Computed values

| Crystal | Symmetry | Functional | Result | expt. |
|---|---|---|---|---|
| double perovskite Ba2O6SbSc | - | AFQMC on the volume (with the RPA's size correction) | bulk modulus K calculated with AFQMC 157.2 GPa; V_AFQMC 13.77 A^3/atom; auxiliary-field quantum Monte Carlo correction to the volume -0.9 % | - |
| CuGaTe4Zn2 | I-42m | AFQMC on the volume (with the RPA's size correction) | bulk modulus K calculated with AFQMC 53.8 GPa; V_AFQMC 27.70 A^3/atom; auxiliary-field quantum Monte Carlo correction to the volume -0.8 % | - |
| AlSb | F-43m | AFQMC on the volume (with the RPA's size correction) | bulk modulus K calculated with AFQMC 62.5 GPa; V_AFQMC 28.84 A^3/atom; auxiliary-field quantum Monte Carlo correction to the volume -2.1 % | bulk modulus 58.2 GPa, volume 28.86 Å³/atom (diffraction) |
| AcAlO3 | Pm-3m | AFQMC on the volume (with the RPA's size correction and r2SCAN's curve) | bulk modulus K calculated with AFQMC 206 GPa; V_AFQMC 11.53 A^3/atom | - |
| AlGeLiS4 | I-4 | AFQMC on the volume (with the RPA's size correction) | bulk modulus K calculated with AFQMC 34.2 GPa; V_AFQMC 20.87 A^3/atom; auxiliary-field quantum Monte Carlo correction to the volume -2.8 % | - |
| Ba4BiOSb | I4mm | AFQMC on the volume (with the RPA's size correction) | bulk modulus K calculated with AFQMC 36.7 GPa; V_AFQMC 36.41 A^3/atom; auxiliary-field quantum Monte Carlo correction to the volume -0.6 % | - |
| wurtsalt ZnZrN2 | P3m1 | AFQMC on the volume (with the RPA's size correction) | bulk modulus K calculated with AFQMC 192.6 GPa; V_AFQMC 12.32 A^3/atom; auxiliary-field quantum Monte Carlo correction to the volume 0.3 % | - |
| antiperovskite Ca3NSb | - | AFQMC on the volume (with the RPA's size correction and r2SCAN's curve) | bulk modulus K calculated with AFQMC 60.6 GPa; V_AFQMC 22.81 A^3/atom | volume 22.87 Å³/atom (diffraction) |
| AlCOY | P6_3mc | AFQMC on the volume (with the RPA's size correction and r2SCAN's curve) | bulk modulus K calculated with AFQMC 164.7 GPa; V_AFQMC 13.39 A^3/atom | - |
| Cu2InBS4 | I-4 | AFQMC on the volume (with the RPA's size correction) | bulk modulus K calculated with AFQMC 97.4 GPa; V_AFQMC 17.42 A^3/atom; auxiliary-field quantum Monte Carlo correction to the volume -0.2 % | - |
| double perovskite Ca2NbO6Sc | - | AFQMC on the volume (with the RPA's size correction) | bulk modulus K calculated with AFQMC 165 GPa; V_AFQMC 12.14 A^3/atom; auxiliary-field quantum Monte Carlo correction to the volume -0.3 % | - |